Calculated properties

anatase-type tin(IV) oxide / GGA-PBEsol / cell volume per atom 14 Å³ per atom [experiment: SnO2 (P42/mnm): volume = 11.91 Å³/atom (diffraction)]